KNO2 (Cm): theory against experiment

Volume. Calculations give 18.29 Å³/atom with rev-vdW-DF2, 17.21 Å³/atom with r²SCAN+rVV10, 18.66 Å³/atom with WC, 18.03 Å³/atom with r²SCANh, 18.09 Å³/atom with r2SCAN meta-GGA, 19.64 Å³/atom with MACE-MPA-0 (machine-learned potential), 19 Å³/atom with HSE06 hybrid DFT, 20.86 Å³/atom with MS-B86bl, 18.42 Å³/atom with DFT (PBEsol), 16.7 Å³/atom with DFT-LDA, 17.61 Å³/atom with PBEsol+D3(BJ), 18.64 Å³/atom with MACE-MPA-0+D3(BJ) (machine-learned potential) and 19.52 Å³/atom with revPBE+D3(BJ). Measurements give 18.41 Å³/atom (diffraction).

Density. Calculations give 1.86 g/cm³ with HSE06 hybrid DFT, 1.918 g/cm³ with DFT (PBEsol), 1.96 g/cm³ with r²SCANh, 1.93 g/cm³ with rev-vdW-DF2, 2.05 g/cm³ with r²SCAN+rVV10 and 1.95 g/cm³ with r2SCAN meta-GGA. Measurements give 1.915 g/cm³ (monoclinic).

Formation energy. Calculations give -1.024 eV/atom with DFT (PBEsol), -0.958 eV/atom with r²SCANh, -1.292 eV/atom with DFT-LDA, -1.158 eV/atom with PBEsol+D3(BJ), -0.978 eV/atom with r2SCAN meta-GGA, -0.834 eV/atom with MS-B86bl, -1.113 eV/atom with MACE-MPA-0 (machine-learned potential), -1.03 eV/atom with rev-vdW-DF2, -1.019 eV/atom with r²SCAN+rVV10, -0.969 eV/atom with RPA@r²SCAN and -0.934 eV/atom with HSE06 hybrid DFT. In the lab it is -370.2 kJ/mol, or -0.9592 eV/atom (formation enthalpy, monoclinic, 298 K).